First-principles data

LiPbH3 (lithium lead hydride) in Pm-3m, on the lattice of LiBaH3 / LAK / Hill-averaged Poisson ratio 0.115 / longitudinal wave velocity of the polycrystalline aggregate 3.207 km s⁻¹ / aggregate shear-wave velocity V_S 2.115 km s⁻¹ / Debye temperature from elastic constants 290.6 K
PbSiO3 in Pm-3m / r²SCAN / Hill-averaged Poisson ratio 0.256 / longitudinal wave velocity of the polycrystalline aggregate 6.635 km s⁻¹ / aggregate shear-wave velocity V_S 3.799 km s⁻¹ / Debye temperature from elastic constants 578.8 K
CeSn3 intermetallic in Pm-3m / r²SCAN / Hill-averaged Poisson ratio 0.283 / longitudinal wave velocity of the polycrystalline aggregate 3.777 km s⁻¹ / aggregate shear-wave velocity V_S 2.078 km s⁻¹ / Debye temperature from elastic constants 233.3 K
Ca6SnSiN2 in Fm-3m / r²SCAN / Hill-averaged Poisson ratio 0.229 / longitudinal wave velocity of the polycrystalline aggregate 6.088 km s⁻¹ / aggregate shear-wave velocity V_S 3.608 km s⁻¹ / Debye temperature from elastic constants 420.7 K
CdZnSc4O8 in F-43m / PBEsol / Hill-averaged Poisson ratio 0.320 / longitudinal wave velocity of the polycrystalline aggregate 7.216 km s⁻¹ / aggregate shear-wave velocity V_S 3.716 km s⁻¹ / Debye temperature from elastic constants 535.5 K
KF in Fm-3m / LDA / Hill-averaged Poisson ratio 0.292 / longitudinal wave velocity of the polycrystalline aggregate 5.064 km s⁻¹ / aggregate shear-wave velocity V_S 2.746 km s⁻¹ / Debye temperature from elastic constants 353.4 K; vs observed: Poisson's ratio = 0.275 (NaCl structure, polycrystal, 298 K, Voigt-Reuss-Hill average of single-crystal constants, from single-crystal elastic constants), longitudinal speed of sound = 4.64 km/s (at 298 K), transverse speed of sound = 2.609 km/s (rock salt, 298 K, Hill average of single-crystal constants, ultrasonic pulse), Debye temperature = 335 K
scandium(III) nitride (ScN) in F-43m, on the lattice of InN / PBE / Hill-averaged Poisson ratio 0.281 / longitudinal wave velocity of the polycrystalline aggregate 7.157 km s⁻¹ / aggregate shear-wave velocity V_S 3.952 km s⁻¹ / Debye temperature from elastic constants 518.8 K; vs observed: unstrained ScN (Fm-3m): Debye temperature = 721 K
barium monoselenide (BaSe) in Fm-3m, on the lattice of BaTe / PBE / Hill-averaged Poisson ratio 0.150 / longitudinal wave velocity of the polycrystalline aggregate 2.842 km s⁻¹ / aggregate shear-wave velocity V_S 1.824 km s⁻¹ / Debye temperature from elastic constants 168.3 K
galena (lead monosulfide) / PBE / Hill-averaged Poisson ratio 0.260 / longitudinal wave velocity of the polycrystalline aggregate 3.570 km s⁻¹ / aggregate shear-wave velocity V_S 2.032 km s⁻¹ / Debye temperature from elastic constants 223.9 K; vs observed: Poisson's ratio = 0.28 (300 K, ultrasonic pulse-echo), longitudinal speed of sound = 3.75 km/s (298 K), transverse speed of sound = 2.05 km/s (from the shear modulus and density), Debye temperature = 225 K (cubic NaCl, calorimetric, 3-D Debye fit to heat capacity, 50 K to room temperature)
B3 zinc monoxide / PBE / Hill-averaged Poisson ratio 0.358 / longitudinal wave velocity of the polycrystalline aggregate 5.795 km s⁻¹ / aggregate shear-wave velocity V_S 2.724 km s⁻¹ / Debye temperature from elastic constants 395.1 K; vs observed: ZnO (P63mc): Poisson's ratio = 0.34, longitudinal speed of sound = 6.33 km/s, Debye temperature = 416 K; ZnO (zincite, P63mc): transverse speed of sound = 2.95 km/s
zinc-blende SiGe in F-43m / PBEsol / Hill-averaged Poisson ratio 0.222 / Vickers hardness (empirical model) 8.361 GPa / longitudinal wave velocity of the polycrystalline aggregate 6.308 km s⁻¹ / aggregate shear-wave velocity V_S 3.772 km s⁻¹ / Debye temperature from elastic constants 447.0 K
diamond cubic elemental silicon in Fd-3m / LDA / Hill-averaged Poisson ratio 0.229 / Vickers hardness (empirical model) 9.314 GPa / longitudinal wave velocity of the polycrystalline aggregate 8.660 km s⁻¹ / aggregate shear-wave velocity V_S 5.136 km s⁻¹ / Debye temperature from elastic constants 624.5 K; vs observed: Poisson's ratio = 0.27 (single crystal, in (100) plane), microindentation hardness = 1150 kgf/mm², longitudinal speed of sound = 9.05 km/s, transverse speed of sound = 5.39 km/s (single crystal), Debye temperature = 645 K (diamond, 300 K)
caesium bromide (CsBr) in Pm-3m, on the lattice of TlBr / PBEsol / Hill-averaged Poisson ratio 0.303 / longitudinal wave velocity of the polycrystalline aggregate 3.708 km s⁻¹ / aggregate shear-wave velocity V_S 1.972 km s⁻¹ / Debye temperature from elastic constants 211.5 K; vs observed: unstrained CsBr (CsCl structure, Pm-3m): Debye temperature = 149 K (298 K, from elastic constants); unstrained CsBr (CsCl type, Pm-3m): longitudinal speed of sound = 2.478 km/s (single crystal, 298 K, Hill average of single-crystal constants, ultrasonic pulse), transverse speed of sound = 1.408 km/s (single crystal, 298 K, Hill average of single-crystal constants, ultrasonic pulse); unstrained CsBr (phase not stated): Poisson's ratio = 0.256 (polycrystal, 80 K, Hill average computed from single-crystal elastic constants)
half-Heusler YNiBi in F-43m / r²SCAN / Hill-averaged Poisson ratio 0.242 / longitudinal wave velocity of the polycrystalline aggregate 4.254 km s⁻¹ / aggregate shear-wave velocity V_S 2.480 km s⁻¹ / Debye temperature from elastic constants 290.4 K
zinc-blende magnesium monoxide / LDA / Hill-averaged Poisson ratio 0.339 / longitudinal wave velocity of the polycrystalline aggregate 8.217 km s⁻¹ / aggregate shear-wave velocity V_S 4.053 km s⁻¹ / Debye temperature from elastic constants 598.9 K; vs observed: MgO (Fm-3m): Debye temperature = 942 K (298 K, from elastic constants, sound velocities); MgO (rock salt, Fm-3m): Poisson's ratio = 0.18 (293 K), longitudinal speed of sound = 9.67 km/s (300 K, Hill average of single-crystal constants, ultrasonic pulse), transverse speed of sound = 6.039 km/s (293 K, Hill average of single-crystal constants, resonance)
Mg3GaN (magnesium gallium nitride) in Pm-3m / RPBE / Hill-averaged Poisson ratio 0.212 / longitudinal wave velocity of the polycrystalline aggregate 6.480 km s⁻¹ / aggregate shear-wave velocity V_S 3.917 km s⁻¹ / Debye temperature from elastic constants 507.4 K
C15 CaPd2 in Fd-3m / PBEsol / Hill-averaged Poisson ratio 0.322 / longitudinal wave velocity of the polycrystalline aggregate 4.695 km s⁻¹ / aggregate shear-wave velocity V_S 2.407 km s⁻¹ / Debye temperature from elastic constants 304.4 K
zinc-blende gallium(III) antimonide in F-43m / r2SCAN+rVV10 / Hill-averaged Poisson ratio 0.257 / Vickers hardness (empirical model) 4.744 GPa / longitudinal wave velocity of the polycrystalline aggregate 4.150 km s⁻¹ / aggregate shear-wave velocity V_S 2.375 km s⁻¹ / Debye temperature from elastic constants 257.1 K; vs observed: Poisson's ratio = 0.31 (zincblende), Knoop hardness = 450 kgf/mm² (300 K), longitudinal speed of sound = 4.3 km/s, transverse speed of sound = 2.52 km/s, Debye temperature = 265 K (bulk value)
diamond-cubic germanium in Fd-3m / PBEsol / Hill-averaged Poisson ratio 0.212 / Vickers hardness (empirical model) 7.236 GPa / longitudinal wave velocity of the polycrystalline aggregate 4.985 km s⁻¹ / aggregate shear-wave velocity V_S 3.012 km s⁻¹ / Debye temperature from elastic constants 349.4 K; vs observed: Poisson's ratio = 0.27 (diamond, 300 K), Knoop hardness = 780 kgf/mm² (diamond, 300 K), longitudinal speed of sound = 5400 m/s, transverse speed of sound = 3.26 km/s, Debye temperature = 374 K
MgCr2O4 in Fd-3m, on the lattice of MgTi2O4 / PBEsol / Hill-averaged Poisson ratio 0.297 / longitudinal wave velocity of the polycrystalline aggregate 7.770 km s⁻¹ / aggregate shear-wave velocity V_S 4.176 km s⁻¹ / Debye temperature from elastic constants 630.1 K
L12 Pt3Ga in Pm-3m / LDA / Hill-averaged Poisson ratio 0.336 / longitudinal wave velocity of the polycrystalline aggregate 4.600 km s⁻¹ / aggregate shear-wave velocity V_S 2.288 km s⁻¹ / Debye temperature from elastic constants 313.4 K
GeTiO3 in Pm-3m / PBEsol / Hill-averaged Poisson ratio 0.304 / longitudinal wave velocity of the polycrystalline aggregate 7.984 km s⁻¹ / aggregate shear-wave velocity V_S 4.237 km s⁻¹ / Debye temperature from elastic constants 627.7 K
MgLiBi in F-43m / PBE / Hill-averaged Poisson ratio 0.283 / longitudinal wave velocity of the polycrystalline aggregate 3.166 km s⁻¹ / aggregate shear-wave velocity V_S 1.740 km s⁻¹ / Debye temperature from elastic constants 199.9 K
strontium hafnium oxide (SrHfO3) in Pm-3m, on the lattice of SrRuO3 / PBEsol / Hill-averaged Poisson ratio 0.300 / longitudinal wave velocity of the polycrystalline aggregate 7.578 km s⁻¹ / aggregate shear-wave velocity V_S 4.047 km s⁻¹ / Debye temperature from elastic constants 588.6 K; vs observed: unstrained SrHfO3 (orthorhombic perovskite, Pnma): longitudinal speed of sound = 6118 m/s (ceramic, 298 K, 91% dense, ultrasonic pulse-echo), transverse speed of sound = 3531 m/s, or 3.531 km/s (ceramic, 298 K, 91% dense, ultrasonic pulse-echo), Debye temperature = 490 K (ceramic, from elastic constants, 91% dense, ultrasonic pulse-echo)
cesium trifluorostannate (CsSnF3) in Pm-3m / PBE+SOC / Hill-averaged Poisson ratio 0.322 / longitudinal wave velocity of the polycrystalline aggregate 3.697 km s⁻¹ / aggregate shear-wave velocity V_S 1.894 km s⁻¹ / Debye temperature from elastic constants 224.7 K
C-type yttrium sesquioxide / PBE / Hill-averaged Poisson ratio 0.303 / longitudinal wave velocity of the polycrystalline aggregate 6.686 km s⁻¹ / aggregate shear-wave velocity V_S 3.556 km s⁻¹ / Debye temperature from elastic constants 478.3 K; vs observed: Poisson's ratio = 0.296 (ceramic, dynamic elastic sphere resonance), longitudinal speed of sound = 6.66 km/s (cubic, polycrystal, 298 K, resonance), transverse speed of sound = 3.609 km/s (cubic, polycrystal, 298 K, resonance), Debye temperature = 465 K (cubic, single crystal)
half-Heusler zirconium nickel stannide in F-43m / PBE / Hill-averaged Poisson ratio 0.255 / longitudinal wave velocity of the polycrystalline aggregate 5.410 km s⁻¹ / aggregate shear-wave velocity V_S 3.101 km s⁻¹ / Debye temperature from elastic constants 381.7 K; vs observed: Poisson's ratio = 0.262 (half-Heusler, polycrystal, PECS sintered), Debye temperature = 398 K (from elastic constants, speeds of sound)
zinc-blende BP in F-43m / r2SCAN+D3(BJ) / Hill-averaged Poisson ratio 0.120 / Vickers hardness (empirical model) 26.67 GPa / longitudinal wave velocity of the polycrystalline aggregate 11.66 km s⁻¹ / aggregate shear-wave velocity V_S 7.667 km s⁻¹ / Debye temperature from elastic constants 1106 K; vs observed: Poisson's ratio = 0.19, microindentation hardness = 32 GPa (sphalerite, 100 g load), Debye temperature = 985 K
Ca6SnBiN2 in Fm-3m / LDA / Hill-averaged Poisson ratio 0.193 / longitudinal wave velocity of the polycrystalline aggregate 5.246 km s⁻¹ / aggregate shear-wave velocity V_S 3.235 km s⁻¹ / Debye temperature from elastic constants 378.5 K
antiperovskite Sc3InN in Pm-3m / PBE / Hill-averaged Poisson ratio 0.193 / longitudinal wave velocity of the polycrystalline aggregate 6.559 km s⁻¹ / aggregate shear-wave velocity V_S 4.045 km s⁻¹ / Debye temperature from elastic constants 507.9 K
vanadium(III) nitride (VN) in Fm-3m, at 9 GPa / PBEsol / Hill-averaged Poisson ratio 0.284 / longitudinal wave velocity of the polycrystalline aggregate 9.885 km s⁻¹ / aggregate shear-wave velocity V_S 5.433 km s⁻¹ / Debye temperature from elastic constants 892.7 K; vs observed: VN (Fm-3m): Poisson's ratio = 0.256 (film, VRH average of measured elastic constants); VN (NaCl type, Fm-3m) at ambient pressure: Debye temperature = 527 K (298 K, diffraction, X-ray Debye-Waller factors)
half-Heusler niobium iron antimonide / PBEsol / Hill-averaged Poisson ratio 0.295 / longitudinal wave velocity of the polycrystalline aggregate 5.841 km s⁻¹ / aggregate shear-wave velocity V_S 3.148 km s⁻¹ / Debye temperature from elastic constants 406.7 K; vs observed: Debye temperature = 375 K (polycrystal, calorimetric, C/T vs T² fit below 11 K)